formula, symmetry, system, theory, remark, volume [A^3/atom], observed
Ti3IrPdIn3, P-6, -, SevenNet-l3i5 (machine-learned potential), -, 18.5, -
Cd₃Hg₂S₃Te₂, I-4m2, -, PET-MAD-S 1.6 (machine-learned potential), -, 29.2, -
LaBi2O4I, P4/mmm, -, MACE-MPA-0 (machine-learned potential), -, 19.9, volume = 19.32 Å³/atom (diffraction)
SbGaNAs, Pmm2, -, MACE-MPA-0 (machine-learned potential), doubtful: it relaxed to a cell whose proportions differ from the given one's by over 8%, 21.1, -
Ge₃Si, P2₁/m, ε_biax = -1% in the (001) plane, Tersoff (force field), -, 21.6, -
Al₅IrNiRu₃, P4mm, -, r2SCAN, -, 13.0, -
CoRu₂Sn, F-43m, -, PBEsol, -, 14.4, -
Sr2CdSeO6, Fm-3m, -, HSE06, -, 12.8, -
Al₅RuTi, P4/mmm, ε_biax = -1% in the (001) plane, rMS-RPBEl, -, 16.1, -
C₁₈H₁₉Cl₂FeN₆O₃S₂, Cc, -, rVV10, -, 10.9, "volume = 11.01 Å³/atom (110 K, diffraction)"
Al₃Hf₂Ru, P6₃/mmc, uniaxially strained by +1.2% along [11-20], HSEsol, -, 16.5, -
BaBi₂, Fd-3m, -, PBEsol, -, 35.1, -
AgAu₂Sn₄, R-3m, 4.5 GPa, r2SCAN, -, 22.8, -
BeHgZn2S4, R3m, -, r2SCAN, -, 19.7, -
F₆WY, Fm-3m, ε_biax = +0.5% in the (001) plane, PBEsol, -, 18.5, -
Cu₃Sb, Pm-3m, -, PBEsol, -, 14.2, -
As₃Hf₈Ni₄P, Cm, ε_biax = -0.75% in the (001) plane, SevenNet-l3i5 (machine-learned potential), -, 17.0, -
HgInPb, C2/m, -, PBEsol, -, 27.2, -
Co₃FeZn₄, P4/mmm, ε_biax = -1.5% in the (001) plane, PBEsol, -, 11.6, -
Fe₅Hf, F-43m, ε_biax = +2% in the (001) plane, PBEsol, -, 12.7, -
CdHg₄S₂Se₄Zn, Cm, ε_biax = +1.5% in the (100) plane, vdW-DF2, -, 31.2, -
BiSbSn₂Te₅, P1, "P1-ordered, unlike-pair fraction 33%", PET-OMat-S (machine-learned potential), -, 35.5, -
AsIn₄PSb₂, C2, -, PBEsol, -, 30.5, -
C₂Mn₂Y, I4/mmm, ferromagnetic (100) sheets with alternating magnetization, PBEsol, -, 11.4, -
FeO₆Pb₂Ta, Pmm2, uniaxially strained by -1% along [001], PBEsol, not the ground state, 12.5, -
Hf₄Ru₃Zn, P4/mmm, -, HSE06, -, 17.1, -
Y6PdIn2, P-62m, -, PBEsol, -, 26.9, -
C₁₈H₄Cl₄As₄S₄, P-1, 2 GPa, rVV10, -, 14.4, -
BaPtS3, P63/mmc, -, r2SCAN, -, 23.8, -
Cd₂Pb₃Se₅, R-3m, -, r2SCAN, -, 26.7, -
AlHf₄In, Cmmm, -, PBEsol, -, 20.6, -
GeTe₅, Cmcm, -, r²SCAN+rVV10, -, 33.8, -